{"compound": "ReNb2WS8", "space_group": "Pmm2, no. 25", "method": "GFN1-xTB (tight binding)", "remark": "doubtful: it relaxed to a cell whose proportions differ from the given one's by over 8%", "calculated energy band gap [eV]": 0.00}
{"compound": "vacancy-ordered double perovskite Rb2SeBr6", "method": "PBE+D3(BJ)", "formation energy per atom [eV per atom]": -1.18}
{"compound": "Ti2PbSrO6", "space_group": "Imm2, no. 44", "system": "uniaxial strain ∥ [001]: -1.5%", "method": "DFT-PBE", "cell volume per atom [Å³/atom]": 12.5}
{"compound": "InTe (indium(II) telluride)", "space_group": "P6_3/mmc, no. 194", "method": "hybrid DFT (HSE06)", "calculated energy band gap [eV]": 0.71, "experimental value": "InTe (P63/mmc): band gap = 1.8 eV (film, 2 layers, scanning tunnelling spectroscopy)"}